According to PBEsol, a substitutional Al impurity at the Cd site in rhombohedral CdSnSbBi (space group R3m) (doped with 25% aluminum) has a density of states N(E) averaged over approximately EF ± 0.4 eV of 0.212 states/eV per atom. According to SevenNet-l3i5+D3(BJ) (machine-learned potential), hexagonal lanthanum oxysulphide(10-11) (space group P-3m1) (9.3 Å slab) has a surface energy per unit area of 0.81 J/m². At the SCAN level, the (11-20) surface of hexagonal-diamond Ge (space group P63/mmc) (4.1 Å film, hydrogen-capped) shows a theoretical direct band gap of 3.241 eV. At the PET-OMat-S (machine-learned potential) level, SnSi4C5 (space group R3m) shows a heat of formation of 0.06 eV/atom. At the PET-OMat-S (machine-learned potential) level, trigonal Al2In2As3N (space group P3m1) shows a mean atomic volume of 22.8 A^3/atom. According to r²SCAN, a substitutional Cl impurity at the Se site (site 2 of 2) in monoclinic Zn3S2Se (space group Cm) (substitution level 1/6) has a theoretical maximum bandgap in the neighbourhood of the Fermi energy of 2.179 eV and a theoretical E_LUMO − E_HOMO of 0.000 eV. At the r²SCAN level, a neutral Cl vacancy in a sheet of aluminium trichloride (AlCl3) (32-atom supercell) shows a theoretical maximum bandgap in the neighbourhood of the Fermi energy of 3.045 eV and a theoretical E_LUMO − E_HOMO of 1.825 eV. According to MACE-MPA-0+D3(BJ) (machine-learned potential), a neutral S vacancy (site 2 of 4) in MoSSe (space group P3m1) (36-atom cell, from the pure elements) has an energy of formation of 3.10 eV. According to HSE06, a sheet of 3R-MoS2 (space group R3m) (3 layers) (remark: doubtful) has an ionization potential of 5.56 eV. Measurements on MoS2 (2H monolayer, P63/mmc) find an ionisation energy of 6.02 eV (monolayer, UPS). According to PBE, Mo3Fe3Al2C2 (space group P-4m2) has a heat of formation of -0.04 eV/atom. At the PBE+D4 level, the (11-20) surface of CsRbH2 (space group R-3m) (4.3 Å film) shows an ionization potential of 3.14 eV. According to PBE0@PBE, a sheet of antimony(III) iodide (SbI3) has an ionization potential of 7.02 eV. At the PBEsol level, monoclinic Sn4Pb6Se3STe6 (space group C2) shows a density ρ of 7.556 g/cc, a mean NN distance of 3.040 Å, an a-axis length of 7.641 Å, a unit cell dimension b of 22.04 Å, a lattice constant c of 7.638 Å and a conventional unit cell angle β of 109.9 deg. According to PBE, the (001) surface of NaMnF4 (space group P21/c) (5.6 Å film) has a net magnetic moment μ of 0.67 μB per atom. According to PBE, a neutral Sc vacancy in tetragonal scandium(III) nitride (ScN) (space group I4/mmm) (32-atom supercell at -3% (001) epitaxial strain) has a mean radial displacement of the defect's first coordination shell (positive outward) of 0.113 Å and a maximum displacement of a host atom from its unrelaxed position of 0.155 Å. At the r2SCAN+SOC level, a neutral H interstitial in MoIr (space group R-3m) (32-atom cell, Ir-rich) (remark: doubtful: it includes the strain energy of another functional's geometry) shows an energy of formation of 0.57 eV. According to r²SCAN, a neutral Na vacancy in rhombohedral sodium thallium oxide (NaTlO2) (space group R-3m) (relative to the pure elements, supercell of 28 atoms) has an energy of formation of 4.44 eV. At the PBE level, hexagonal intermetallic InAu2Bi(11-20) (space group P-6m2) (8.8 Å slab) (remark: doubtful) shows a density of states N(E) averaged over approximately EF ± 0.2 eV of 0.514 states/eV per atom. At the PBE level, the (100) surface of Cd5Se3Te2 (space group Imm2) (9.0 Å film) shows a surface energy per unit area of 0.23 J/m². According to r²SCAN, a sheet of BaZrTe6 (space group Amm2) (2 layers) has a density of states N(E) averaged over approximately EF ± 0.2 eV of 0.338 states/eV per atom. According to PBEsol, cubic B4P3N (space group P-43m) has a hole effective mass (harmonic mean over directions) of 0.273 m₀. At the PET-OMat-S (machine-learned potential) level, orthorhombic gold copper antimonide (AuCuSb) (space group Pmm2) shows a bulk modulus B0 of 91 GPa. At the PBE+D3 level, CrB-type strontium monosilicide(100) (space group Cmcm) (7.2 Å slab) shows a density of states N(E) averaged over approximately EF ± 0.2 eV of 0.764 states/eV per atom. At the LDA level, monoclinic dicopper tin trisulfide(010) (17.1 Å slab) (remark: doubtful: it includes the strain energy of another functional's geometry) shows a surface energy per unit area of 0.71 J/m². According to r²SCAN, a neutral Al vacancy (site 1 of 3) in GaAl3N4 (space group P3m1) (32-atom cell) has a total spin moment per cell of 3 μB and a max. atomic spin moment ms of 0.505 μB. According to r²SCAN, trigonal Cu3Mn9CN2 (space group P-3m1) (remark: doubtful: it includes the strain energy of another functional's geometry) has a heat of formation of -0.11 eV/atom. At the PBE+D3(BJ) level, a neutral Se vacancy in monoclinic MoWS3Se (space group Cm) (36-atom supercell) shows a theoretical maximum bandgap in the neighbourhood of the Fermi energy of 0.385 eV and a theoretical E_LUMO − E_HOMO of 0.385 eV. At the PBE level, orthorhombic Al5PtNi2CoRu (space group Amm2) shows a net magnetic moment μ of 0.11 μB per atom. According to HSEsol, a substitutional Fe impurity at the Zn site (next to 2 S and 2 Se) in tetragonal Zn3Mg3S2Se4 (space group P-4m2) (doped with 16.7% iron) (remark: doubtful) has a theoretical maximum bandgap in the neighbourhood of the Fermi energy of 2.228 eV. At the MACE-MPA-0+D3(BJ) (machine-learned potential) level, a sheet of Al7GaTe4Se4 (remark: doubtful: the cell and its end members may not have kept one structure) shows a mixing enthalpy ΔH_mix with respect to Ga2TeSe and Al2TeSe in the same 2D structure of -12.30 meV atom⁻¹. According to r²SCAN, rhombohedral CdSiCTe (space group R3m) has an a-axis length of 3.930 Å and a lattice constant c of 20.19 Å. At the LDA level, rhombohedral intermetallic WMo3(0001) (space group R-3m) (4.6 Å slab) shows an E_vac − EF of 3.76 eV.